Simulation summary

1. orthorhombic HfWTi₂O₈ (Cmmm), -1% uniaxial deformation along [100]: DFT-PBEsol (remark: doubtful) energy relative to the unstrained cell 1.615 meV/atom, uniaxial stress, positive in tension -4.712 GPa
2. monoclinic NaCuH₂O₂ (C2): DFT-PBE electron effective mass 1.07 m_e
3. trigonal NbNBr (P3̄m1): DFT-PBE density of states within about 0.4 eV of the Fermi level 0.573 states/eV per atom
4. In2Ga3P5 (R3m): DFT-r2SCAN volume 22.4 Å³/atom
5. Al3AsSe3 (R3m): DFT-r2SCAN density of states within about 0.2 eV of the Fermi level 0.509 states/eV per atom
6. B1 GaN: DFT (LDA) (remark: without LO-TO splitting) highest zone-center phonon 261 cm-1 [expt.: GaN (F-43m): highest zone-centre phonon 552 cm⁻¹]
7. monoclinic K₂O₆IBr (Cm): DFT-PBEsol bulk modulus 24 GPa
8. FeCoB2 (I-4m2), -2.25% biaxial strain in the (001) plane: SCAN magnetic moment 0.46 μB/atom
9. tetragonal Pt₂Cu₃Al₅ (P4/mmm), biaxial ε∥ = +0.75%, (001) plane: DFT-PBE (remark: doubtful) density of states within about 0.2 eV of the Fermi level 0.318 states/eV per atom
10. tetragonal ScNbO₄ (P4̄m2), at the lattice parameters of YNbO₄: DFT-r2SCAN (remark: doubtful) hole mass (harmonic mean over directions) 1.754 m_e
11. rhombohedral Bi₃GaO₆ (R3): MACE-MPA-0+D3(BJ) (machine-learned potential) lowest optical phonon at the zone centre (negative if imaginary) 77.76 cm⁻¹
12. orthorhombic Mg₂Cd₂Se₃Te (Pmm2): GLLB-SC hole mass (harmonic mean over directions) 0.677 m_e